Task: estimate the PET-MAD-S 1.6 (machine-learned potential) result for neutral hafnium on the titanium site in Hf₂TiCN₂ (space group Imm2) (30-atom cell, from the pure elements).
Answer: energy of formation 0.01 eV

Task: estimate the PBEsol result for Mg₂PCl (space group P6̄m2).
Answer: average volume per atom 22.4 Å³ per atom

Task: estimate the rev-vdW-DF2 result for the (010) facet of Rb₂NiTe₂ (space group Immm) (16.3 Å film) (remark: doubtful: it includes the strain energy of another functional's geometry).
Answer: surface energy 0.44 J/m^2

Q: What does PBEsol+U+D3 give for the (100) facet of LaCuOS (space group P4/nmm) (4.0 Å film) (remark: doubtful: it includes the strain energy of another functional's geometry)?
A: The surface energy is 1.18 J/m^2.

Q: What does PBEsol give for the (112̄0) facet of MgZn₂S₂Se (space group P3m1) (3.9 Å film)?
A: The valence band maximum below the vacuum level is 6.12 eV.

Q: What does PBEsol give for the (010) surface of Na2Te (space group Pnma) (9.6 Å film)?
A: The calculated Eg is 1.64 eV.

Q: What does optB88-vdW give for a (001) surface slab of SrS (about 9 Å thick)?
A: The valence band maximum below the vacuum level is 4.21 eV.

Task: estimate the RPBE result for CaMgGe₂Si₂ (space group R3m).
Answer: electronic density of states near the Fermi level (within about 0.4 eV) 0.206 states/eV per atom

Task: estimate the PBE+D3(BJ) result for HfTiS₃Se (space group P3m1).
Answer: length of lattice vector a 3.519 Å and cell parameter along the c axis 11.44 Å

Q: What does PBEsol give for the (100) facet of VS₂ (space group P4₂/mnm) (17.0 Å film)?
A: The surface energy is 0.55 J/m^2.

Q: What does PBEsol give for WP (space group P-6m2)?
A: The average volume per atom is 14.3 Å³ per atom.
In the lab, WP (Pnma) shows a volume of 14.39 Å³/atom (diffraction).

Task: estimate the PBE result for neutral molybdenum on the rhenium site in Re₂MoO₉ (space group Cmmm) (24-atom cell).
Answer: avg. 1NN radial relaxation around the defect (+ outward, − inward) 0.022 Å and maximum host-atom displacement 0.024 Å

Q: What does PBE+D3(BJ) give for W₄SeS₇ (space group Cm)?
A: The calculated largest energy gap near the Fermi level is 0.874 eV and the calculated HOMO-LUMO energy gap ΔEHL is 0.874 eV.

Q: What does PBEsol give for Sn2PbGeSi4O16 (space group Cm)?
A: The average volume per atom is 9.8 Å³ per atom.

Q: What does WC give for a neutral O vacancy (site 1 of 4) in Al2SiO5 (space group Pnnm) (32-atom cell, from the pure elements) (remark: doubtful: it includes the strain energy of another functional's geometry)?
A: The energy of formation is 5.98 eV.

Q: What does PBE+D3(BJ) give for a 2D sheet of RuOCl₂ (space group Immm) (1 layer)?
A: The formation energy is -0.78 eV per atom.

Task: estimate the EAM (force field) result for Fe₄Pt₄NiPd₃ (space group P1).
Answer: average volume per atom 13.2 Å³ per atom

Task: estimate the PBE result for the (101̄0) facet of Hf₂S (space group P6₃/mmc) (11.7 Å film).
Answer: avg. NN distance rNN 2.586 Å, z_max − z_min of the slab's atomic positions 10.51 Å and closest atom–atom distance 2.524 Å

Task: estimate the PBE+rVV10L result for a 2D sheet of W₂MoTe₂SSe₃ (remark: doubtful: it includes the strain energy of another functional's geometry).
Answer: mixing enthalpy ΔH_mix with respect to W₂MoS₃Se₃ and W₂MoTe₃Se₃ in the same 2D structure 2.885 meV per atom

Task: estimate the PBE result for the (001) facet of LaLuO₃ (space group Pnma) (8.7 Å film).
Answer: valence band maximum below the vacuum level 5.20 eV

Q: What does LDA give for V₂CoNiSi₂ (space group P4̄m2) (remark: doubtful)?
A: The electronic density of states near the Fermi level (within about 0.4 eV) is 0.768 states/eV per atom.

Q: What does PBE+D3(BJ) give for TiOBr (space group Pmmn)?
A: The electronic density of states near the Fermi level (within about 0.2 eV) is 0.529 states/eV per atom.

Task: estimate the PBEsol result for W₃MoN₄ (space group Pmn2₁).
Answer: electronic density of states near the Fermi level (within about 0.4 eV) 0.482 states/eV per atom

Q: What does PBE give for CoNi₂Si₆ (space group I4/mmm)?
A: The length of lattice vector a is 3.819 Å, the cell parameter along the c axis is 16.19 Å, the mass density is 4.848 g/cc, the avg. NN distance rNN is 2.325 Å and the closest atom–atom distance is 2.321 Å.